{"compound": "ZrSiO4", "space_group": "F-43m", "method": "DFT-r2SCAN", "calculated lowest direct band-gap energy E_dir [eV]": 5.438}
{"compound": "Mg2CdZnSe4", "space_group": "I-42m", "system": "on the lattice of Mg2CdZnS4", "method": "r²SCAN+rVV10", "calculated lowest direct band-gap energy E_dir [eV]": 2.720}
{"compound": "Al2 Na2 S3 Te1", "space_group": "C2", "method": "vdW-DF3-opt2", "volume [Å3/atom]": 24.7}
{"compound": "Ge2 Si3 Sn5", "space_group": "Imm2", "system": "-0.8% biaxial strain in the (100) plane", "method": "MACE-MPA-0 (machine-learned potential)", "lowest zone-center optical phonon frequency (negative if imaginary) [cm^-1]": 26.83}
{"compound": "F6 In1 Sb1", "space_group": "R-3", "method": "DFT-PBEsol", "second-order elastic constant C33 [GPa]": 35.39, "second-order elastic constant C44 [GPa]": 19.80, "polycrystalline Poisson's ratio ν (Hill average)": -0.007, "aggregate compressional wave velocity VP [km/s]": 2.518, "polycrystalline transverse sound velocity [km/s]": 1.786, "Debye temperature derived from elastic moduli [K]": 220.5}
{"compound": "CuAlSnSe4", "space_group": "I-4", "system": "-1% biaxial strain in the (001) plane", "method": "DFT-HSE06", "out-of-plane strain ε⊥ for the (001) orientation [%]": 0.940}
{"compound": "Br1 H4 K5", "space_group": "Immm", "method": "PBEsol+D3", "heat of formation [eV atom⁻¹]": -0.67}
{"compound": "L12 Fe3Pt", "system": "-1.5% biaxial strain in the (111) plane", "method": "DFT (LDA)", "remark": "doubtful", "volume [Å3/atom]": 10.7, "measured": "unstrained Fe3Pt (Pm-3m): volume = 12.97 Å³/atom (diffraction)"}
{"compound": "Ag1 Ba1 Sc1 Se2 Te1", "space_group": "Cmc2_1", "method": "r²SCAN+D3(BJ)-ATM", "heat of formation [eV atom⁻¹]": -1.57}
{"compound": "S3 Se1 Sn1 Ta1", "space_group": "P3m1", "method": "rev-vdW-DF2", "remark": "without LO-TO splitting", "ω_max(Γ) [cm^-1]": 340}
{"compound": "Hg5 S4 Te1", "space_group": "P3m1", "method": "MACE-MPA-0 (machine-learned potential)", "lowest zone-center optical phonon frequency (negative if imaginary) [cm^-1]": 10.94}
{"compound": "Sr4Sb2O", "space_group": "I4mm", "system": "+1% uniaxial strain along [001]", "method": "DFT-r2SCAN", "static εr": 19.8}